DFT results

According to isotropic Eliashberg theory in r2SCAN, hexagonal Ti2MoC2N (P63/mmc) (spin-orbit: if heavy) has an isotropic Migdal–Eliashberg critical temperature of 19.0 K.

At the Meep, on r2SCAN with the gap of HSE06 level, TiNbO3N (P21) shows a flat-lens zone efficiency at λ = 532 nm of 80 %.

According to r2SCAN, tetragonal B5As4P (I-4) has a ρ_calc of 4.82 g/cc, a ΔE vs. competing phases of 25 meV/atom and a cohesive energy of 4.76 eV/atom.

According to PBE0, SrO2 (I4/mmm) has a mean atomic volume of 13.9 A^3/atom. Experimentally, it has a volume of 13.76 Å³/atom (diffraction).